formula	space group	case	theory	theoretical band gap [eV]	experiment
Rb4KH5	R-3m	-3% biaxial strain in the (0001) plane, other dimensions held	hybrid DFT (HSE06)	3.9	-
Ti2IrPtGe2	P-4m2	-	hybrid DFT (HSE06)	0.0	-
ordered Mg0.25Cd0.25Hg0.5Se	I-42m	+1.6% uniaxial strain along [100]	GW (G0W0@r2SCAN)	1.1	-
LaGeNO2	Imma	-	DD-r2SCANH	2.6	-
ordered In0.25Ga0.75Te0.75S0.25	P3m1	at 0.5 GPa	DD-PBE0	1.1	-
MgO	Fm-3m	-	evGW0@PBEsol	7.7	band gap 7.8 eV
TaNb3As4O4	Cm	-	hybrid DFT (HSE06)	0.0	-
WC-type HfS	P-6m2	-	DFT-PBEsol	0.0	-
Al6P2AsSb3	P3m1	-	MS1	0.8	-
Ba2SrTe3	P-3m1	-	GW (G0W0@PBE)	2.7	-
wurtzite InN	-	-4.5% biaxial strain in the (10-10) plane, other dimensions held	hybrid DFT (HSE06)	1.0	unstrained InN (wurtzite, P63mc): band gap 0.7 eV (298 K, approximate)
ZrRuFeSi	F-43m	-	hybrid DFT (HSE06)	1.7	-